Simulation summary

| crystal | space group | case | functional | result | experiment |
|---|---|---|---|---|---|
| Mg2Zn3O5 | R3m | -1% uniaxial strain along [0001] | SevenNet-0 (machine-learned potential) | strain energy 0.639 meV per atom; uniaxial stress (tension positive) -1.660 GPa | - |
| β-Si3N4 | P63/m | started as P63/m | PBEsol | modulus of rigidity (Hill average) 118.2 GPa; polycrystalline Young's modulus (Hill) 305.1 GPa; elastic tensor component C<sub>11</sub> 409.7 GPa; elastic tensor component C<sub>12</sub> 191.6 GPa; elastic tensor component C<sub>13</sub> 113.2 GPa | shear modulus = 121 GPa (ceramic, hot-pressed NC-132, with sintering additive, uncorroded), Young's modulus = 320 GPa (ceramic, 298 K, hot-pressed, density 3.12 g/cm3), C11 = 433 GPa (β, single crystal), C12 = 195 GPa (single crystal, Brillouin scattering), C13 = 127 GPa (single crystal, Brillouin scattering) |
| rhombohedral Li<sub>2</sub>Zn<sub>2</sub>InSb | R3m | - | MACE-MPA-0 (machine-learned potential) | heat of formation -0.22 eV atom⁻¹ | - |
| tetragonal Ag<sub>6</sub>InSn | P4/mmm | - | PET-OMat-S (machine-learned potential) | minimum optical phonon frequency ω<sub>min</sub> at the Γ point (imaginary modes negative) 56.96 cm^-1 | - |